Computed values

zinc-blende beryllium monosulfide (F-43m) by G0W0 from r2SCAN -> calculated G0W0 band gap 4.89 eV [measured: band gap = 5.5 eV]
B1 magnesium monosulfide by G0W0 from r2SCAN -> calculated G0W0 band gap 4.86 eV
Sr2Sc2O5 (C2/m) by G0W0 from r2SCAN -> calculated G0W0 band gap 5.90 eV
double perovskite Ba2TmNbO6 by G0W0 from r2SCAN (remark: 4f levels left out) -> calculated G0W0 band gap 4.98 eV
PbSb2O6-type strontium metaantimonate by G0W0 from r2SCAN -> calculated G0W0 band gap 5.73 eV [measured: band gap = 5.0 eV (powder, optical)]
Sc2GeTe4 (C2/m) by G0W0 from r2SCAN -> calculated G0W0 band gap 0.99 eV
tetragonal GeS2 (I-42d) by G0W0 from r2SCAN -> calculated G0W0 band gap 4.09 eV [measured: GeS2 (phase not stated): band gap = 3.4 eV]
Mg2ZnTe3 (Cc) by G0W0 from r2SCAN -> calculated G0W0 band gap 3.47 eV
Bi4TeS5 (C2/m) by G0W0 from r2SCAN -> calculated G0W0 band gap 1.06 eV
MgGa2SiN4 (I-42m) by G0W0 from r2SCAN -> calculated G0W0 band gap 4.63 eV
InTeS (P2_1/c) by G0W0 from r2SCAN -> calculated G0W0 band gap 1.28 eV
Tl2CN2 (thallium cyanamide) (P-1) by G0W0 from r2SCAN -> calculated G0W0 band gap 2.55 eV
Ga(SH)S (Pca2_1) by G0W0 from r2SCAN -> calculated G0W0 band gap 4.15 eV
SbSe2 (C2/m) by G0W0 from r2SCAN -> calculated G0W0 band gap 1.02 eV
cristobalite-type phosphoryl nitride (I2_12_12_1), atoms: as cut by G0W0 from r2SCAN -> calculated G0W0 band gap 8.06 eV
LaGaSe2 (Pm) by G0W0 from r2SCAN -> calculated G0W0 band gap 1.08 eV